LDA (VWN) predicts that CuGe2ZrO5 (P3m1) has a calculated bandgap of 0.00 eV.

Experiment gives LaScO3 (Pnma) at ambient pressure a band gap of 6.0 eV (onset of optical conductivity). hybrid DFT (HSE06) gives lanthanum scandate (P3m1) (pressure: 4 GPa) a calculated bandgap of 5.23 eV.

r2SCAN+D3(BJ) gives Sn2GeSe6 (P-31m) (+2.4% biaxial strain in the (0001) plane) a calculated bandgap of 0.50 eV.

rev-vdW-DF2 gives an isolated sheet of MoReSe4 (uniaxial Δa/a_0 = +2.25% at fixed transverse dimensions, with a the shortest lattice vector) a calculated bandgap of 0.00 eV.

hybrid DFT (HSE06) gives an isolated sheet of lead selenide (ε_biax = -1% in plane) a calculated bandgap of 1.61 eV.

DFT-LDA gives SnSi6C7 (R3m) (biaxially strained by +3% in the (0001) plane) a calculated bandgap of 0.93 eV.

rev-vdW-DF2 gives Hf2PtS2Se4 (P3m1) a calculated bandgap of 0.18 eV.

DFT (PBEsol) gives NaZn3B (P6/mmm) (pressure: 6 GPa) a calculated bandgap of 0.00 eV.